| Formula | Space group | Case | Functional | Remark | Result | observed |
|---|---|---|---|---|---|---|
| SnHgCuAgTe4 | I-4 | neutral Sn vacancy, 32-atom cell, chemical potentials of the pure elements | PBEsol | - | defect formation energy 2.24 eV | - |
| rocksalt yttrium monoselenide | - | neutral Y vacancy, 32-atom supercell, Se-rich conditions | PET-MAD-S 1.6 (machine-learned potential) | - | defect formation energy -3.35 eV | - |
| YNi4ZnSn2 | R-3m | (11-20) surface, 4.2 Å film | r2SCAN+rVV10 | - | calculated band gap 0.00 eV | - |
| Cu2BaO2 | I41/amd | Cu-site Pb, 1-in-12 replacement | r2SCAN | - | substitution energy 1.14 eV | - |
| Ga2In2STe5 (010) | Cm | 6.2-Å-thick slab | HSE06 | doubtful: the cells may differ in a second way, such as a distortion that only some of them made, so their differences needn't come from the stated change | electron affinity 3.83 eV | - |
| CuPtBa2 | R3m | - | r2SCAN | doubtful | mean Fermi velocity 3.431 10⁵ m/s | - |
| MgPt2In | - | (100) film, about 8 Å thick ({110} on the underlying tetragonal axes), with Al for the outermost In | MS-PBEl | - | density of states within about 0.2 eV of the Fermi level 0.427 states/eV per atom | - |
| InGa6P7 | R3m | neutral In-on-P antisite (site 4 of 7), 42-atom cell | HSE06 | doubtful: the moment doesn't fit the electron count, so bands are partly filled on this k-mesh | calculated widest gap near the Fermi level 0.667 eV; calculated gap between filled and empty levels 0.000 eV; net spin moment of the cell 1 μB; largest spin moment on one atom 0.111 μB | - |
| Rh3Mg2Ge2 (10-11) | R-3m | 3.6-Å-thick slab | r2SCAN | - | surface energy 1.57 J/m² | - |
| 21R-carborundum | - | Si-site Mn (site 1 of 7), x_Mn = 14.3% | PBEsol | doubtful: the moment doesn't fit the electron count, so bands are partly filled on this k-mesh | net spin moment of the cell 1.765 μB; largest spin moment on one atom 1.681 μB | - |
| InIr2Sc | Fm-3m | In-site Sn, 1-in-8 replacement | HSE06 | - | density of states within about 0.4 eV of the Fermi level 0.342 states/eV per atom | - |
| Zn3PtSr2Ge4 | P-4m2 | neutral Ge-on-Zn antisite (5-fold site), simulation box of 30 atoms | HISS | - | density of states within about 0.4 eV of the Fermi level 0.245 states/eV per atom | - |
| PbLa2I2 | P-3m1 | neutral Pb vacancy, 35-atom cell, chemical potentials of the pure elements | MS1 | doubtful: it includes the strain energy of another functional's geometry | defect formation energy 2.63 eV | - |
| TiHfS2Se2 | Pm | neutral S vacancy (next to 1 Hf and 2 Ti), simulation box of 24 atoms | rev-vdW-DF2 | - | density of states within about 0.4 eV of the Fermi level 0.425 states/eV per atom | - |
| Zn5RhY6 | Cmmm | - | MACE-MPA-0 (machine-learned potential) | - | lowest optical phonon at the zone centre (negative if imaginary) 47.83 cm⁻¹ | - |
| Ti4AlSnC2 | P-6m2 | - | HSE12s | - | density of states within about 0.2 eV of the Fermi level 0.283 states/eV per atom | - |
| GaAgSr2 | P4/mmm | - | PET-OMat-S (machine-learned potential) | - | volume 29.9 Å³ per atom | - |
| Sr2SiS4 | P21/m | S-site I (site 2 of 3), 1-in-16 replacement | HSE06 | - | calculated widest gap near the Fermi level 1.685 eV; calculated gap between filled and empty levels 1.431 eV; net spin moment of the cell 1 μB; largest spin moment on one atom 0.224 μB | Sr2SiS4 (P21/m): optical gap 4.35 eV (roughly, the onset of absorption, at an unstated temperature, by diffuse reflectance, on a powder) |
| Pt4In | I4/m | - | PET-OMAD-S (machine-learned potential) | without LO-TO splitting | top optical phonon 168 cm⁻¹ | - |
| Hf6NiGa2 | P-62m | - | BLYP | - | density of states within about 0.4 eV of the Fermi level 1.003 states/eV per atom | - |
| Cd2Zn4S2TeSe3 | C2 | - | Stillinger-Weber (force field) | - | elastic Debye temperature 222.8 K | - |
| Au2PtMg3 (110) | P4/mmm | 4.5-Å-thick slab | r2SCAN+SOC | doubtful | density of states within about 0.2 eV of the Fermi level 0.483 states/eV per atom | - |
| Ru2LiNaO6 | C2 | - | vdW-DF2 | - | calculated band gap 0.00 eV | - |
| SnGa2CdO6 | C2/c | - | MACE-MPA-0 (machine-learned potential) | without LO-TO splitting | top optical phonon 707 cm⁻¹ | - |
| LuWO4Cl | P-1 | neutral Lu vacancy, 42-atom cell | PBEsol | - | largest shift of a host atom 1.522 Å | - |
| Ni9VSc2 | P4/mmm | vanadium-site Nb, 1-in-4 replacement | r2SCAN | - | density of states within about 0.4 eV of the Fermi level 0.672 states/eV per atom | - |
| In2BSb3 | I-4m2 | Bi substituting for Sb (next to 2 B), 1 in 15 | PBEsol | - | density of states within about 0.4 eV of the Fermi level 0.191 states/eV per atom | - |
| AlPdPt | Pnma | neutral Pt-on-Pd antisite, simulation box of 24 atoms | OFR2 | - | density of states within about 0.4 eV of the Fermi level 0.340 states/eV per atom | - |
| In4TlI5 (100) | Immm | 7.2-Å-thick slab | PBEsol | - | electron affinity 3.63 eV | - |
| iridium monoboride (IrB) | P63/mmc | B-site Al, 1-in-16 replacement | PBEsol | - | substitution energy 1.06 eV | - |
| PdPtTi | Pnma | - | OFR2 | - | density of states within about 0.4 eV of the Fermi level 0.610 states/eV per atom | - |
| ThAsS (101) | P4/nmm | 7.2-Å-thick slab | SG4 | doubtful: it includes the strain energy of another functional's geometry | surface energy 1.04 J/m² | - |